Relaxed structures from a DFT study of Sn on Si's site in SiO2 (P3221)

They can include metastable forms and reference structures, such as a clean host or a free molecule. Learned potentials proposed many of the starting structures, and made any amorphous part.

A periodic cell (O48Si23Sn, charge -2), relaxed in r2SCAN with forces of up to 0.35 eV/Å left:
72
Lattice="-4.9196 -8.521 0 -9.8392 0 0 0 0 -10.8317" pbc="T T T"
Si -6.103 -1.567 -10.497
O -11.947 -6.223 -10.273
O -9.469 -1.861 -10.258
O -4.459 -1.627 -10.267
O -7.034 -6.009 -10.204
O -9.413 -6.878 -9.769
O -4.611 -6.74 -9.68
O -2.09 -2.473 -9.656
O -7.085 -2.432 -9.476
O -6.213 -0.123 -9.337
Si -10.952 -7.02 -9.219
Si -3.569 -2.176 -9.066
Si -6.052 -6.478 -9.014
Si -8.609 -2.382 -8.954
O -9.157 -3.875 -8.554
O -4.162 -3.538 -8.432
O -6.521 -7.859 -8.32
O -10.767 -5.91 -7.951
O -5.995 -5.328 -7.885
O -3.51 -1.073 -7.887
O -8.834 -1.411 -7.71
Sn -12.774 -8.172 -7.353
Si -10 -4.605 -7.378
Si -5.077 -4.157 -7.251
Si -2.475 -0.074 -7.174
O -11.004 -3.522 -6.68
O -6.03 -3.045 -6.593
O -8.197 -7.5 -6.328
O -8.972 -5.026 -6.188
O -1.597 -0.945 -6.162
O -4.104 -4.758 -6.115
O -6.604 -0.51 -5.959
O -14.07 -7.439 -5.915
Si -11.017 -2.365 -5.543
Si -6.095 -1.903 -5.428
Si -8.45 -6.276 -5.328
Si -3.761 -6.084 -5.24
O -12.007 -5.964 -4.89
O -9.575 -2.152 -4.873
O -4.604 -1.776 -4.787
O -7.099 -5.849 -4.553
O -2.229 -2.777 -4.367
O -9.561 -6.733 -4.25
O -7.046 -2.496 -4.234
O -4.54 -5.994 -3.827
Si -11.054 -6.478 -3.695
Si -8.536 -2.322 -3.664
Si -3.584 -2.255 -3.643
Si -6.056 -6.154 -3.347
O -11.658 -7.82 -3.063
O -8.963 -3.671 -2.886
O -6.308 -7.666 -2.837
O -4.223 -3.392 -2.715
O -3.239 -0.984 -2.711
O -8.627 -1.064 -2.642
O -10.959 -5.36 -2.521
O -6.209 -5.084 -2.154
Si -12.593 -8.486 -1.924
Si -7.338 -8.432 -1.863
Si -10.001 -4.272 -1.814
Si -5.152 -4.001 -1.521
O -8.345 -7.322 -1.274
O -13.531 -7.354 -1.234
O -10.952 -3.115 -1.208
O -6.016 -2.919 -0.778
O -6.706 -0.594 -0.842
O -1.606 -0.61 -0.654
O -9.118 -4.914 -0.637
O -4.097 -4.824 -0.569
Si -8.475 -6.266 -0.052
Si -13.448 -6.265 -0.033
Si -10.947 -2.012 -0.022

A periodic cell (O48Si23Sn, charge -2), relaxed in r2SCAN with forces of up to 0.27 eV/Å left:
72
Lattice="-4.9196 -8.521 0 -9.8392 0 0 0 0 -10.8317" pbc="T T T"
Si -6.21 -1.541 -10.397
O -11.979 -6.171 -10.292
O -7.053 -6.047 -10.185
O -9.522 -1.865 -10.219
O -4.569 -1.538 -10.186
O -9.449 -6.918 -9.879
O -4.638 -6.81 -9.814
O -2.176 -2.423 -9.74
O -7.162 -2.398 -9.352
Si -10.955 -6.98 -9.29
O -6.345 -0.041 -9.236
Si -6.028 -6.554 -9.053
Si -3.621 -2.157 -9.067
Si -8.71 -2.431 -8.902
O -9.247 -3.955 -8.596
O -4.167 -3.552 -8.468
O -6.477 -7.94 -8.345
O -10.819 -5.988 -7.955
O -5.941 -5.412 -7.923
O -3.513 -1.094 -7.858
O -8.992 -1.554 -7.606
Si -10.063 -4.662 -7.386
Sn -12.985 -8.254 -7.277
Si -4.995 -4.269 -7.276
Si -2.45 -0.106 -7.174
O -11.056 -3.576 -6.683
O -5.925 -3.216 -6.504
O -8.121 -7.476 -6.36
O -3.943 -4.975 -6.289
O -9.011 -5.059 -6.214
O -1.614 -0.986 -6.137
O -6.582 -0.629 -6.142
O -13.981 -7.603 -5.522
Si -11.052 -2.423 -5.538
Si -6.074 -1.958 -5.475
Si -8.411 -6.27 -5.349
Si -3.683 -6.128 -5.17
O -11.934 -5.985 -4.811
O -9.622 -2.219 -4.846
O -4.613 -1.741 -4.789
O -7.075 -5.781 -4.591
O -2.287 -2.845 -4.38
O -7.058 -2.482 -4.274
O -9.482 -6.763 -4.249
O -4.526 -5.693 -3.855
Si -10.957 -6.517 -3.65
Si -8.534 -2.309 -3.677
Si -3.582 -2.19 -3.647
Si -6.022 -6.005 -3.374
O -11.512 -7.884 -3.014
O -8.912 -3.645 -2.854
O -3.104 -0.867 -2.859
O -6.194 -7.523 -2.84
O -8.603 -1.031 -2.677
O -4.26 -3.18 -2.589
O -10.866 -5.393 -2.483
O -6.244 -4.954 -2.174
Si -12.57 -8.47 -1.935
Si -7.245 -8.347 -1.94
Si -9.956 -4.253 -1.799
Si -5.199 -3.903 -1.474
O -13.474 -7.248 -1.364
O -8.295 -7.277 -1.342
O -10.941 -3.109 -1.225
O -6.096 -2.9 -0.659
O -6.825 -0.572 -0.735
O -1.564 -0.578 -0.726
O -9.075 -4.872 -0.608
O -4.137 -4.774 -0.573
Si -8.459 -6.261 -0.094
Si -3.624 -6.228 -0.102
Si -10.971 -1.986 -0.056
